Formula; Space group; System; Functional; Remark; Result; experiment
intermetallic MoNi; R-3m, No. 166; -; PET-OMat-S (machine-learned potential); -; lowest optical phonon at the zone centre (negative if imaginary) 104.5 cm⁻¹; -
MgZn3Se4 (magnesium zinc selenide); P3m1, No. 156; -; GGA-PBEsol; -; "density 4.787 g/cm³; mean distance to the nearest neighbour 2.453 Å; lattice constant a 4.027 Å; lattice constant c 13.25 Å; mean distance from the Se site to its 4 nearest neighbours 2.473 Å"; -
melilite-type Ba2FeGe2O7; -; -; r²SCAN; -; net moment 0.00 μB/atom; -
KLiTa2O6; R3; -2.4% biaxial strain in the (0001) plane; GGA-PBE; doubtful; hole mass (harmonic mean over directions) 2.272 m_e; -
GaInSSe; P-6m2, No. 187; -; PBEsol+D3(BJ); doubtful: it includes the strain energy of another functional's geometry; energy of formation -0.55 eV/atom; -
ZnTe; F-43m; -1.6% uniaxial strain along [001]; GGA-PBE; -; theoretical band gap 1.04 eV; unstrained ZnTe (F-43m): band gap = 2.28 eV (298 K)
Sc2Cr2O7 (scandium chromium oxide); I41/amd, No. 141; -; PBE+U; -; largest spin moment on one atom 2.070 μB; -
PbZrO3 (lead zirconium oxide); Amm2, No. 38; -; r²SCAN; -; "density 7.832 g/cm³; mean distance to the nearest neighbour 2.102 Å; lattice constant a 4.138 Å; lattice constant b 5.895 Å; lattice constant c 6.022 Å"; "a = 4.134, b = 5.89, c = 5.897 Å (diffraction, on the paper's own axes); PbZrO3 (Pbam): density = 8.3 g/cm³"